Compound & Symmetry & System & lab value & Functional & Volume [Å³/atom] \\
\hline
NaRa2OsO6 & Fm-3m & - & - & r²SCAN & 14.9 \\
CoMn2F6 & P-1 & - & - & r²SCAN+U & 12.7 \\
2H-AuAlO2 & P63/mmc & - & - & HSE & 11.1 \\
TlSrFe4O7 & R3m & - & - & r²SCAN & 14.8 \\
NiCs2O2 & Immm & no spin & - & r²SCAN+rVV10 & 18.6 \\
CuSe2Cl & P21/c & - & - & r²SCAN+D4 & 23.6 \\
B2 PdTi & - & - & volume = 16.08 Å³/atom (diffraction) & GGA-PBE & 16.0 \\
I6BrCl & P1 & - & - & HSE06+D3 & 38.5 \\
InIr2Er & Fm-3m & - & - & r²SCAN & 17.8 \\
AuPTe & P212121 & - & - & r²SCAN+D4 & 25.0 \\
InTlS2 & I4/mcm & - & InTlS2 (P63/mmc): volume = 23.63 Å³/atom (diffraction) & HSEsol & 24.9 \\
AgTlF4 & I-4m2 & - & - & r²SCAN+rVV10 & 18.8 \\
TiS2 & P21/m & - & TiS2 (C2/m): volume = 39.12 Å³/atom (diffraction) & GGA-PBE & 19.2 \\
Ga2Au2Y & I4/mmm & - & - & r²SCAN & 19.6 \\
W2Ta & C2/m & - & - & GGA-PBE & 16.7 \\
Ni20Fe3B6 & Fm-3m & - & - & r²SCAN & 9.6 \\
OsCuO3 & R-3 & - & - & r²SCAN & 10.9 \\
La2(SO4)3 & C222 & - & - & r²SCAN & 16.7 \\
Cr2GeAsO8 & Imm2 & - & - & r²SCAN & 9.4 \\
NiMgLiTeO6 & P1 & - & - & r²SCAN+U & 10.2 \\
GdNa3I6 & C2 & - & - & r²SCAN+rVV10 & 37.7 \\
Cu3NaSe2 & R3m & - & - & HSE & 18.7 \\
ZnNaN & P-6m2 & - & - & r²SCAN & 13.7 \\
Mn3Ba2Sb2O2 & I4/mmm & - & - & r²SCAN+rVV10 & 21.5 \\
AuTlTe & P213 & - & - & GGA-PBEsol & 29.3 \\
Mn2BiLaO6 & C2 & - & - & r²SCAN & 12.1 \\
Cs3MnS4 & I-43m & - & - & GGA-PBE & 36.9 \\
Rh2LaSi2 & I4/mmm & - & - & GGA-PBE & 17.7 \\
TaLi3S4 & Pmn21 & - & - & HSE & 21.8 \\
Pb5O4Te & P21/m & - & - & GGA-PBE & 25.5 \\
Mn3TlO6 & C2/m & - & - & r²SCAN+rVV10 & 14.0 \\
Hf3Lu2La2O12 & P-1 & - & - & GGA-PBE & 14.0 \\